DFT results

Sn2GeSiO8 [P2/m, #10], biaxially strained by +4.5% in the (001) plane
functional: GW (G0W0 from PBEsol)
computed band gap: 2.48 eV

Zr2S3Se [P3m1, #156]
functional: r²SCAN
computed band gap: 0.81 eV

Al5CuMoW [P4/mmm, #123], [110], [001] shear strain component = +1.5%
functional: LDA
computed band gap: 0.00 eV

PbS, 2D form
functional: HSE06@PBE
computed band gap: 2.08 eV

LaZnKH6 [P3m1, #156], [0001], [1-100] shear strain component = +4.5%
functional: PBE0@PBE
computed band gap: 3.51 eV

Si2GeO6 [C222, #21], biaxially strained by -2% in the (010) plane
functional: r²SCAN
computed band gap: 5.38 eV

Ga6PAs5 [P3m1, #156], lattice fixed to that of Al6PAs5
functional: HSE06
computed band gap: 1.49 eV

ScInN2 [P4/nmm]
functional: GW (G0W0 from PBEsol)
computed band gap: 1.65 eV

zinc-blende CdSe [F-43m], +0.75% biaxial strain in the (111) plane
functional: PBEsol0
computed band gap: 1.73 eV
experiment: unstrained CdSe (sphalerite, F-43m): band gap = 1.7 eV (300 K, direct)

willemite-II Si3N4
functional: r²SCAN
computed band gap: 4.61 eV
experiment: Si3N4 (γ, spinel, Fd-3m): band gap = 5.05 eV

CrNaO2 [C2/m, #12]
functional: HSE06
computed band gap: 4.59 eV

stannite CdCu2GeSe4
functional: r2SCAN+D3(BJ)
computed band gap: 0.16 eV
experiment: band gap = 1.2 eV (α, stannite type)

GaAuTe2 [P4/nmm, #129]
functional: MS2
computed band gap: 0.00 eV

TaP [P-6m2, #187], P = 10 GPa
functional: GGA-PBE
computed band gap: 0.00 eV
experiment: TaP (I41md) at ambient pressure: band gap = 0 eV (metallic, no gap)

Si5C4Ge [I-4, #82]
functional: HSE06@PBE
computed band gap: 1.63 eV

PbAlY [Cmcm, #63]
functional: vdW-DF-C09
computed band gap: 0.00 eV

Ti3NbSi8 [Pmm2, #25], -1% strain applied along the [100] axis
functional: rSCAN
computed band gap: 0.00 eV

In3AlP4 [P-43m, #215]
functional: r2SCANh
computed band gap: 2.07 eV
experiment: In3AlP4 (alloy, P63mc): band gap = 2.05 eV (nanostructure, 300 K, cathodoluminescence)

BiCd2 [P6/mmm, #191]
functional: RPBE+SOC
computed band gap: 0.00 eV

GaScSb2 [P3m1, #156]
functional: GW (G0W0 from PBE)
computed band gap: 1.05 eV

Sn2S3Se, sheet
functional: GGA-PBEsol
computed band gap: 1.04 eV

ZnHgSe2 [P3m1, #156], -2% strain applied along the [0001] axis
functional: GGA-PBEsol
computed band gap: 0.00 eV

SnPb [R-3m, #166], relaxed from the CuPt structure type
functional: r²SCAN
computed band gap: 0.00 eV

FeCd2AgTe4 [Cm, #8], biaxially strained by +2% in the (001) plane
functional: GGA-PBE
computed band gap: 0.00 eV

ScIn2GaN4 [Cm], -1.5% biaxial strain in the (001) plane
functional: GW (G0W0 from PBE)
computed band gap: 1.67 eV

Sn2SeTe [Pmn21, #31]
functional: LDA
computed band gap: 0.38 eV

In2SeS, 2D form, -1% equibiaxial in-plane strain
functional: HSE03
computed band gap: 2.37 eV

wurtzite SiGe [P63mc], -4.5% uniaxial strain along [11-20], other dimensions held
functional: GFN1-xTB (tight binding)
computed band gap: 0.16 eV
experiment: Si0.5Ge0.5 (alloy, amorphous): optical gap = 1.45 eV (film, hydrogenated a-Si,Ge:H, about 50 at.% Ge, glow discharge, Tauc plot)

BiTeI, sheet, +2% biaxial strain in its plane
functional: HSE03
computed band gap: 1.82 eV

SnSSe, 2D form
functional: HSE06
computed band gap: 1.70 eV

MgCdZnO3 [Cm]
functional: HSE06@PBE
computed band gap: 2.25 eV

TiNbRu2 [P4/mmm], +1.2% shear strain between [110] and [001]
functional: GGA-PBE
computed band gap: 0.00 eV